Computed values

Crystal & Symmetry & Case & Method & Remark & Result & measured \\
\hline
silver hexafluoroarsenate(V) & Fm-3m & - & r²SCAN & - & density 3.40 g/cm³; energy above competing phases 19 meV/atom; cohesive energy 3.43 eV/atom & - \\
knorringite (Cr2Mg3Si3O12) & - & - & r2SCAN+U & - & volume 9.8 Å³ per atom & volume 9.86 Å³/atom (diffraction) \\
SrZnSb2 & Pnma & - & PBE & - & net moment 0.00 μB per atom & - \\
hambergite (Be2BO4H) & - & - & HSE06 & - & calculated least direct gap 7.87 eV & - \\
Eu3Mg2P2Br4 & P-3m1 & - & r2SCAN+U, with Eu²⁺ and U = 5 eV & - & position of the lowest empty 4f level by r2SCAN+U 9.8 eV; position of the highest filled 4f level by r2SCAN+U -0.5 eV & - \\
barium silver telluride (BaAg2Te2) & Pnma & - & r2SCAN+rVV10 & - & volume 29.7 Å³ per atom & - \\
cesium thallium oxide (CsTlO2) & C2/c & - & HSE06 & - & calculated band gap 2.17 eV & - \\
rubidium manganese chloride (Rb2MnCl5) & P4/mmm & - & r2SCAN+U & - & density 2.71 g/cm³; energy above competing phases 4 meV/atom & - \\
intermetallic LiNdPb6 & Fm-3m & - & PBEsol with Hubbard-I f levels & - & calculated gap in the Hubbard-I limit, where it is zero or a 4f level sets it 0.0 eV & - \\
ZrLi2Br4Cl2 & C2/c & - & diffusion Monte Carlo on cohesion (with LDA's fixed nodes) & - & cohesive energy by diffusion Monte Carlo 3.75 eV per atom & - \\
V2K2As2O & I4/mmm & - & r²SCAN & - & volume 20.4 Å³ per atom & - \\
strontium scandium oxide (Sr2ScO4) & I4/mmm & - & PBE & - & volume 15.3 Å³ per atom & - \\
scandium aluminum silicide (Sc5Al9Si4) & C2/m & - & PBE & - & net moment 0.00 μB per atom & - \\
intermetallic LuMgCu & P-62m & ISPIN = 1 & r²SCAN & - & shear modulus 24 GPa; Young's modulus 65 GPa & - \\
intermetallic Co2NiPt & P4_2/mmc & transition: Curie & PBE force theorem, Monte Carlo & - & Curie temperature by the force theorem 1078 K & - \\
intermetallic LiSc2Al3 & P-3m1 & - & PBE & - & volume 18.5 Å³ per atom & - \\
LaSn2 & I41/amd & - & PBE & - & net moment 0.00 μB per atom & - \\
thallium titanium sulfide (TlTiS2) & R3m & - & r2SCAN+rVV10 & - & net moment 0.00 μB per atom & - \\
Ac2GeI2 & R-3m & - & r2SCAN+D4 & - & net moment 0.00 μB per atom & - \\
manganese oxide (Mn9O10) & P2 & - & r2SCAN+U & - & energy of formation -1.86 eV per atom & - \\
UNi2Ge2 & I4/mmm & - & PBEsol & - & largest atomic moment 1.79 μB; magnetisation 0.00 T; size of the spin polarisation at Fermi level 0.0 %; lead of parallel spins over the best other order -43 meV per magnetic atom & - \\
Ca3O(CN2)2 & P-3m1 & - & r²SCAN & - & static permittivity 9.4 & - \\
intermetallic Th2Pa7Co6 & R-3 & - & r²SCAN & - & density 13.56 g/cm³; cohesive energy 5.77 eV/atom; states at Fermi level 1.107 per eV per atom & - \\
InAlO3 & R3m & - & r²SCAN & - & density 5.80 g/cm³; cohesive energy 5.44 eV/atom & - \\
NbCoPt2 & I4/mmm & - & r²SCAN & - & density 15.26 g/cm³; energy above competing phases 26 meV/atom; cohesive energy 6.18 eV/atom; states at Fermi level 0.35 per eV per atom & - \\
barium nickel neptunium nitride (BaNiNpN3) & Cmcm & - & r²SCAN & - & bulk modulus 113 GPa & - \\
cesium rubidium sodium bromide (Cs3Rb2Na3Br8) & Pmmm & - & r2SCAN+rVV10 & - & net moment 0.00 μB per atom & - \\
intermetallic Y3Co7Ni2 & R3m & - & r²SCAN & the magnetic order is undecided & largest atomic moment 1.76 μB; magnetisation 0.00 T; size of the spin polarisation at Fermi level 0.0 %; lead of parallel spins over the best other order -3.6 meV per magnetic atom & - \\
rubidium copper mercury fluoride (RbCuHgF6) & F-43m & - & r²SCAN & - & magnetisation 0.00 T & - \\
thallium iron sulfide (TlFeS2) & Ima2 & - & HSE06 & - & volume 25.7 Å³ per atom & TlFeS2 (C2/m): volume 23.69 Å³/atom (diffraction) \\
sodium nickel aluminum oxide (NaNi2AlO6) & P312 & - & r2SCAN+rVV10 & - & density 3.91 g/cm³; cohesive energy 4.94 eV/atom & - \\
tungsten chromium boride (WCrB) & P-62m & - & PBE & - & density 12.62 g/cm³; cohesive energy 6.61 eV/atom; states at Fermi level 0.45 per eV per atom & - \\